Calculated properties

formula, space group, case, theory, remark, result, experiment
MgY₂O₄, Cmce, -, optB88-vdW, doubtful, directionally averaged hole effective mass (harmonic mean) 1.800 mₑ, -
CaVNiAs₂, I4̄m2, same cell size and shape as SrVNiAs₂, PBEsol, -, net magnetic moment μ 0.21 μB/atom, -
V3Te2, I4/mmm, -, r2SCAN+rVV10, -, lowest ω_opt(Γ) (< 0 if imaginary) 43.02 cm-1, -
tetragonal SrC₂, -, biaxially strained by -1.5% in the (001) plane, r2SCAN, -, computed direct band gap 2.701 eV, -
HfGe₄SiN₈, R3m, -, r2SCAN, -, lowest ω_opt(Γ) (< 0 if imaginary) 86.55 cm-1; direction-averaged lattice contribution to the thermal conductivity at 300 K 8.203 W m-1 K-1; phonon thermal conductivity perpendicular to the c-axis at 300 K 7.442 W m-1 K-1; lattice thermal conductivity in the c direction at 300 K 9.724 W m-1 K-1; average lattice thermal conductivity of the isotopically pure crystal at 300 K 8.344 W m-1 K-1, -
ordered Ba₀.₅Ca₀.₅Si₂, P3̄m1, -, r2SCAN, -, phonon-limited in-plane resistivity ρ_ab at 300 K 23.49 micro-ohm cm; phonon-limited resistivity along the c axis at 300 K 49.20 micro-ohm cm; λ_ep 0.252; mean free path l_e of conduction electrons at 300 K 12.50 nm, -
Rb₂PdF₂I₂, Pmm2, -, DD-RSH-CAM, -, computed bandgap 3.34 eV, -
ScHf₃N₄, Cmmm, same cell size and shape as ScTi₃N₄, PBEsol, -, ρ(300 K) 6.8 micro-ohm cm, -
CaMgGe, F4̄3m, -, PBEsol, -, computed bandgap 0.66 eV, -
D023 Pd₃In, -, biaxially strained by +2% in the (100) plane, HSE06, -, lowest ω_opt(Γ) (< 0 if imaginary) 86.99 cm-1, -
W₃Nb, Pmm2, -, HSE06, -, computed bandgap 0.00 eV, -
SbGaO₃, Pcca, -, LDA (VWN), -, directionally averaged hole effective mass (harmonic mean) 1.005 mₑ, -
γ-Si₃N₄, Fd3̄m, +1.8% [001]/[110] shear strain, HSE06, -, computed direct band gap 4.582 eV, "unstrained Si3N4 (Fd-3m): band gap = 4.85 eV (powder, soft X-ray emission and absorption)"
ordered Cs₀.₅Rb₀.₅ZnP, P3̄m1, -, PBEsol, -, "C13 10.29 GPa; C33 61.44 GPa; C44 17.09 GPa; Poisson's ratio (Hill) 0.221; longitudinal wave speed c_L in a polycrystal 4.184 km s⁻¹; speed of sound (shear waves, polycrystal) 2.503 km s⁻¹", -
MgHfN2, R-3m, at 7.5 GPa, PBEsol, -, lowest ω_opt(Γ) (< 0 if imaginary) 177.8 cm-1, -
Ag₃AuTeSe, Cm, -, r2SCAN+D3(BJ), -, electron effective mass m* 0.19 mₑ, -
Ga2AlNP2, I-4m2, -3% uniaxial strain along [001], PBEsol, -, V/N 16.8 Å3/atom, -
ZrPd3, I4/mmm, on the lattice of TaPd3, r2SCAN, -, mean nearest-neighbour distance 2.754 angstrom; average distance from the Zr site to its 12 nearest neighbors 2.780 angstrom, -
TiNbZn₂, P4/mmm, uniaxial strain ε = +1% along [100], HSE06, -, density of electronic states g(E) within roughly 0.2 eV on either side of the Fermi level 0.477 states/eV per atom; mean Fermi speed 5.133 10⁵ m/s; strain energy 0.667 meV atom⁻¹; axial stress under uniaxial loading (tensile positive) 1.458 GPa, -
Al₅Sn, Cmmm, -, HSE06, -, density of electronic states g(E) within roughly 0.2 eV on either side of the Fermi level 0.393 states/eV per atom, -
NaAlTe2, I4/mcm, -, vdW-DF-C09, -, computed bandgap 1.28 eV, -
MoAsP, C2/m, -, r2SCAN, -, B_0 161 GPa, -
CuAl₂PS₂, I4̄m2, -, WC, -, V/N 19.2 Å3/atom, -
CdAl₄As₄Te, R3m, -, HSE06, -, ΔE_f -0.56 eV per atom, -